Computed values

We ran RPA@r²SCAN on AlFe4Si2V (R-3m) and found that its ΔEf is -0.43 eV per atom. We ran PBEsol on Ag3AlSr2 (Cm) and found that its lowest Γ-point phonon frequency excluding acoustic modes (imaginary reported as negative) is 74.12 cm^-1, its electron-phonon coupling constant λ is 0.322 and its electron mean free path (EMFP) at 300 K is 6.003 nm. We ran r²SCAN+SOC on Al2Pd3Zn (P4/mmm) and found that its average volume per atom is 14.1 Å³ per atom. When Br4CdNb (C2/m) is calculated with rVV10 (remark: doubtful: it relaxed to a cell whose proportions differ from the given one's by over 8%), the density of states within about 0.2 eV of the Fermi energy is 0.474 states/eV per atom, the Voigt–Reuss–Hill shear modulus is 8.50 GPa, the E_Hill is 21.25 GPa and the Poisson's ratio (Voigt–Reuss–Hill average) is 0.249. We ran PBEsol on ordered MgS0.5Te0.5 (I-42d) and found that its average volume per atom is 27.4 Å³ per atom. We ran HSE06 on BaMg2O3 (Immm) ((010) biaxial strain, ε = -2.25%) and found that its theoretical minimum direct band gap is 5.057 eV. When Cs2MoO2S2 (C2/c) ((001) biaxial strain, ε = -2.4%) is calculated with HSE06, the theoretical minimum direct band gap is 3.301 eV. We ran PBEsol on InN7Sc6 (R-3) and found that its CBM effective mass is 0.36 mₑ. When IrMgMoRu (F-43m) is calculated with r2SCAN, the ΔEf is -0.14 eV per atom. We ran PBEsol on Ge2Pd6Si (P-6) and found that its average volume per atom is 14.5 Å³ per atom. When Al2BP2As (I-4m2) (-2.4% biaxial strain in the (001) plane, other dimensions held) is calculated with PBEsol, the theoretical Eg is 0.48 eV. We ran r²SCAN+rVV10 on 2H-molybdenum ditelluride ((0001) biaxial strain, ε = -2%) and found that its relative change in the (0001) interplanar spacing is 1.076 %. When La2Al3Ga (Pmm2) is calculated with HSE06 (remark: doubtful), the density of states within about 0.2 eV of the Fermi energy is 0.477 states/eV per atom. We ran rVV10 on LuScCF2 (C2/m) (remark: doubtful) and found that its CBM effective mass is 0.63 mₑ. When Ir3Nb (Pm-3m) ((001) biaxial strain, ε = +0.75%) is calculated with r2SCAN, the lowest Γ-point phonon frequency excluding acoustic modes (imaginary reported as negative) is 129.8 cm^-1. When SrMg2Sn2 (I4/mmm) is calculated with WC, the density of states within about 0.2 eV of the Fermi energy is 0.366 states/eV per atom. When BaInPdZn (R3m) is calculated with r²SCAN+rVV10, the density of states within about 0.2 eV of the Fermi energy is 0.493 states/eV per atom and the Fermi velocity averaged over the Fermi surface is 5.077 10⁵ m/s. When Al2MoNi (Fm-3m) ((001) biaxial strain, ε = +3%) is calculated with MACE-MPA-0 (machine-learned potential), the E_strain is 14.24 meV atom⁻¹ and the average of the two in-plane principal stresses (tension taken as positive) is 5.800 GPa. We ran r²SCAN+D3(BJ) on Ba2BrH3 (P-3m1) and found that its average volume per atom is 21.4 Å³ per atom. In experiments on it, the volume is 21.56 Å³/atom (diffraction). When ordered Mg0.2Hg0.4Zn0.4S (I-4m2) is calculated with r2SCAN, the lowest Γ-point phonon frequency excluding acoustic modes (imaginary reported as negative) is 14.19 cm^-1. We ran HSE06 on CuGePTe (R3m) and found that its lowest Γ-point phonon frequency excluding acoustic modes (imaginary reported as negative) is 52.52 cm^-1. We ran HISS on chromium monogermanide (P213) ((001) biaxial strain, ε = +1.5%) (remark: doubtful) and found that its average volume per atom is 17.0 Å³ per atom. We ran HSE06 on F8InPt2 (C2/m) ((010) biaxial strain, ε = +3%) and found that its theoretical Eg is 0.00 eV. When Ruddlesden–Popper O7Sr3Ti2 (I4/mmm) is calculated with HSE06, the lattice parameter a is 3.893 Å, the c is 20.28 Å, the mass per unit volume is 5.084 g/cm3 and the ⟨dNN⟩ is 2.104 Å. Experiment gives it a = 3.899, c = 20.308 Å (Ruddlesden-Popper n=2).